Y2CdSe4 (Fd-3m): calculated and measured properties

Lattice constant a. Calculations give 11.48 Å with LDA. In the lab it is 11.65 Å (spinel) and 11.66 Å (experimental value from ICSD).